## GeSiO4 in F-43m, no. 216
rigid-ion Morse (force field) results
atomic volume: 18.9 Å³/atom

## BaAg2In in R-3m
DFT-PBEsol results
atomic volume: 27.9 Å³/atom

## Ta2Nb2As4SbP3 in Cm, -1% biaxial strain in the (010) plane
SevenNet-l3i5 (machine-learned potential) results
atomic volume: 17.8 Å³/atom

## Co4NiAl5 in P4/m, -1.2% biaxial strain in the (001) plane
DFT-PBEsol results
atomic volume: 11.3 Å³/atom

## KScHf2O6 in Amm2, no. 38
MACE-MPA-0 (machine-learned potential) results
atomic volume: 14.1 Å³/atom

## hexagonal-diamond Ge in P63/mmc, no. 194, -1.2% equibiaxial strain in (0001)
DFT-PBE results
atomic volume: 23.6 Å³/atom
experiment: unstrained Ge (Fd-3m): volume = 22.64 Å³/atom (298 K, diffraction)

## Ta3Hf2CrSb2 in Pm, no. 6
DFT-PBE results
atomic volume: 18.9 Å³/atom

## LiLaSb2 in P4/nmm, no. 129, -1.5% equibiaxial strain in (001)
PET-MAD-S 1.6 (machine-learned potential) results
atomic volume: 26.4 Å³/atom

## face-centered cubic Rh
optB88-vdW results
atomic volume: 14.3 Å³/atom
experiment: volume = 13.75 Å³/atom (diffraction)

## HfAl in P-6m2, no. 187, ε_[1-100] = +1%, uniaxial
DFT-PBEsol results
atomic volume: 19.1 Å³/atom

## Mn6SiSnC2 in P4/mmm, no. 123
PET-OMat-S (machine-learned potential) results
atomic volume: 11.1 Å³/atom

## AgAsBr4 in R-3m, no. 166
PBE+D3(BJ) results
atomic volume: 25.8 Å³/atom

## LiScZr2 in Pmm2, no. 25, pressure: 6 GPa
PET-OMat-S (machine-learned potential) results
atomic volume: 20.2 Å³/atom

## 1T'-MoTe2
rev-vdW-DF2 results
atomic volume: 25.5 Å³/atom
experiment: MoTe2 (P63/mmc): volume = 24.96 Å³/atom (diffraction)

## Mg5Zn3S8 in R3m
PW91 results
atomic volume: 17.8 Å³/atom

## Zr2CrSi6 in C222, no. 21
DFT-PBE results
atomic volume: 15.2 Å³/atom